Calculated properties

orthorhombic potassium dioxide in Immm; DFT (r2SCAN); bulk modulus B0 27 GPa
hexagonal chromium diboride in P6₃/mmc; DFT (r2SCAN); bulk modulus B0 287 GPa; vs experiment: CrB2 (P6/mmm): bulk modulus = 240.2 GPa (single crystal, 300 K, rectangular parallelepiped resonance)
triclinic Mn₅O₆(TeO₃)₂ in P-1; r2SCAN+U+rVV10; bulk modulus B0 69 GPa
monoclinic HfTi₂TaAu₂N₂ in P2₁/m; DFT (r2SCAN); bulk modulus B0 191 GPa
cubic Hg₂Ta₂O₇ (mercury tantalum oxide) in Fd-3m; DFT (r2SCAN); bulk modulus B0 177 GPa
cubic Ca₄CuB₃N₆ in Im-3m; r2SCAN+rVV10; bulk modulus B0 105 GPa
cubic Os₂TiSi (osmium titanium silicide) in Fm-3m; r2SCAN+rVV10; bulk modulus B0 305 GPa
monoclinic CaCeTiN₃ (calcium cerium titanium nitride) in C2/c; DFT (r2SCAN); bulk modulus B0 99 GPa
tetragonal Sr₂Nb₃Ru₈Sn₅ intermetallic in I4/mmm; r2SCAN+rVV10; bulk modulus B0 106 GPa
triclinic Hf₁₀SnO₂₁ (hafnium tin oxide) in P-1; DFT (PBEsol); bulk modulus B0 169 GPa
monoclinic InSe₂ (indium selenide) in C2/m; r2SCAN+rVV10; bulk modulus B0 34 GPa
Zr12Si8SeS3 in P-1; DFT-LDA; bulk modulus B0 151 GPa
cubic Y₄Rh₃Pt₉ intermetallic in Pm-3m; DFT (r2SCAN); bulk modulus B0 178 GPa
triclinic U₄V₂O₁₃(SeO₄)₄ in P-1; r2SCAN+D4; bulk modulus B0 25 GPa
trigonal YBi₂I₃ (yttrium bismuth iodide) in P31m; r2SCAN+rVV10; bulk modulus B0 8 GPa
tetragonal Mo₃As (molybdenum arsenide) in P4/nmm; DFT (r2SCAN); bulk modulus B0 170 GPa
monoclinic Bi₇Ta₃O₁₈ (bismuth tantalum oxide) in C2/m; DFT (r2SCAN); bulk modulus B0 85 GPa
orthorhombic yttrium metaborate in Pbcn; DFT (r2SCAN); bulk modulus B0 124 GPa
orthorhombic perfluorobiphenyl in Fdd2; r2SCAN+rVV10; bulk modulus B0 14 GPa
orthorhombic CsZr₄Ga₂Sb₂ (cesium zirconium gallium antimonide) in Cmmm; DFT (r2SCAN); bulk modulus B0 63 GPa
tetragonal tin(IV) selenide in I4₁/acd; r2SCAN+rVV10; bulk modulus B0 18 GPa
orthorhombic Sr₂NiBi intermetallic in Pnma; DFT (PBEsol); bulk modulus B0 36 GPa
hexagonal YCuSn intermetallic in P6₃mc; DFT (r2SCAN); bulk modulus B0 84 GPa
orthorhombic Zn₂AlSbSe₂ in C222; DFT (r2SCAN); bulk modulus B0 57 GPa